crystal, space group, case, expt., theory, remark, result
TiRu4Al3, "I4/mmm, no. 139", "neutral vacant titanium site (Va(Ti)), calculated in a cell of 32 atoms", -, r²SCAN, -, average outward breathing displacement of the defect's nearest neighbours -0.087 angstrom; largest host-atom relaxation distance 0.112 angstrom
Ta2VFe3, "R-3m, no. 166", "manganese-for-vanadium substitution (Mn(V)), on 1 of 4 sublattice sites", -, SOGGA, -, DOS within ~0.4 eV of EF 1.258 states/eV per atom; spin polarization P close to the Fermi level -10.18 %; M_tot per cell 16.13 Bohr magnetons; largest local spin magnetic moment μ_spin 1.544 Bohr magnetons
Y3Pt2Si3, "Cmcm, no. 63", -, -, r²SCAN, -, E_form -1.2 eV per atom
CrGa2AlO6, R3, "Pt substituting for Cr, 1 in 4", -, r²SCAN, -, substitution energy 6.7 eV
SiSbS3, "R-3, no. 148", -, -, HSEsol, -, photon energy at which the absorption coefficient reaches 10 μm⁻¹ 2.226 eV; R at 589 nm 36.26 %; k at 589 nm 0.367; index of refraction at 193 nm 1.687; k at 193 nm 1.540
B2 ScZn, Pm-3m, -, "formation enthalpy -83 kJ/mol (298 K, high-temperature direct synthesis calorimetry)", r²SCAN, -, E_form -0.4 eV per atom
La3Si2C2, "I4/mmm, no. 139", "(100) surface, t_film = 9.5 Å", -, r²SCAN, -, DOS within ~0.2 eV of EF 0.728 states/eV per atom
Ta3MoS7Se, "R3m, no. 160", "neutral vacant sulfur site (Va(S)) (site 4 of 7), 36-atom supercell, elemental reference states", -, MACE-MPA-0 (machine-learned potential), doubtful: it includes the strain energy of another functional's geometry, ΔEf 2.4 eV